Simulation summary

[optPBE-vdW] zinc-blende BiIn: V/N = 40.5 Å^3/atom [experiment: BiIn (P4/nmm): volume = 29.88 Å³/atom (diffraction)]
[PBEsol] Mg2GeSi (Amm2, orthorhombic): D(E) averaged from about 0.2 eV below to about 0.2 eV above E_F = 0.334 states/eV per atom, free-carrier plasma energy averaged over all directions = 5.861 eV, ρ × λ (directional average) = 13.17 10⁻¹⁶ Ω m²
[r2SCAN] AuRb2H5 (I4mm, tetragonal), +3.6% equibiaxial strain in (001): V/N = 20.6 Å^3/atom
[r2SCAN] YRhPdIn (F-43m): D(E) averaged from about 0.2 eV below to about 0.2 eV above E_F = 0.644 states/eV per atom, avg. Fermi velocity v_F = 5.076 10⁵ m/s, free-carrier plasma energy averaged over all directions = 5.418 eV, ρ × λ (directional average) = 10.17 10⁻¹⁶ Ω m²
[PBEsol] CdInGaSiO6 (R3): G_Hill = 69.54 GPa, VRH-averaged elastic modulus E = 185.7 GPa, elastic constant C11 = 332.5 GPa, elastic constant C12 = 164.2 GPa, elastic constant C13 = 109.8 GPa, elastic constant C33 = 275.3 GPa
[PET-OMat-S (machine-learned potential)] Cd2Ge2P3Sb (C2, monoclinic): lowest Γ-point phonon frequency excluding acoustic modes (imaginary reported as negative) = 55.49 1/cm
[HSE06] Ir4ZrHf3As4 (P-43m, cubic): theoretical electronic band gap = 0.47 eV
[r²SCAN+D3(BJ)-ATM] 2Ha-TaSe2: V/N = 22.5 Å^3/atom [experiment: volume = 21.58 Å³/atom (diffraction)]
[r2SCAN] MoVC2 (R3m, rhombohedral): 300 K lattice-scattering resistivity in the basal plane = 27.39 μΩ-cm, ρ_c (phonon-limited, 300 K) = 18.00 μΩ-cm, λ_ep = 0.496, electron MFP at 300 K = 4.819 nm
[PBEsol] GaNaSe2 (P-3m1, trigonal) (remark: without LO-TO splitting): top zone-centre optical mode = 243 1/cm
[OFR2] TiNb2SiC4 (P3m1, trigonal), +1.5% [1-100]/[0001] shear strain: D(E) averaged from about 0.2 eV below to about 0.2 eV above E_F = 0.473 states/eV per atom, E(ε) − E(0) = 0.481 meV atom⁻¹, tangential stress = 0.835 GPa
[r2SCAN] KFrI2 (R-3m, rhombohedral), +3% equibiaxial strain in (0001): static dielectric constant ε_0 = 5.5
[PET-MAD-S 1.6 (machine-learned potential)] Ag2PdY3 (P4/mmm, tetragonal), P = 0.5 GPa: V/N = 22.9 Å^3/atom
[PBEsol] Li2AlBS4 (I-4): theoretical minimum direct energy gap = 2.868 eV
[HSE06] Al2In2PSb2As (C2, monoclinic): V/N = 27.8 Å^3/atom
[B3PW91] HgBe3S2Se2 (Fmm2, orthorhombic): energy of mixing ΔE_mix (reference states: Be2SSe and Hg2SSe, both in space group P-4m2) = 65.10 meV atom⁻¹
[HSE12s] PbHfO3 (R3m): theoretical minimum direct energy gap = 4.277 eV [experiment: PbHfO3 (perovskite, Pbam): band gap = 3.4 eV (optical measurement)]
[PET-MAD-S 1.6 (machine-learned potential)] Sb2AlAs3 (P-3m1) (remark: without LO-TO splitting): top zone-centre optical mode = 238 1/cm
[r²SCAN+SOC] AuAgY2Sr2Se6 (Amm2, orthorhombic): electron effective mass m* = 0.84 mₑ
[PET-OMAD-S (machine-learned potential)] GaZnN2 (P-4m2, tetragonal): V/N = 11.5 Å^3/atom
[r2SCAN] RhLa2CaBa (P4/mmm, tetragonal): crystal density = 4.803 g/cm^3, average nearest-neighbour interatomic distance = 3.096 Å, lattice constant a = 5.638 Å, lattice parameter c = 6.071 Å, mean distance between the rhodium site and the 6 closest atoms = 2.891 Å
[r2SCAN] Mg4SSe3 (Pm-3m, cubic), uniaxial strain ∥ [110]: +1.6% (remark: doubtful: the k-mesh, or the interpolation on it, may be too coarse): Tr(κ_L)/3 at 300 K = 6.396 W m-1 K-1, direction-averaged lattice contribution to the thermal conductivity at 300 K with every element isotopically pure = 6.466 W m-1 K-1
[LDA] epsilon-In2S3, +3% [0001]/[1-100] shear strain: lowest Γ-point phonon frequency excluding acoustic modes (imaginary reported as negative) = 61.00 1/cm
[PBEsol] Ti2MgB6 (P6/mmm, hexagonal), in the unit cell of MgSc2B6: theoretical electronic band gap = 0.00 eV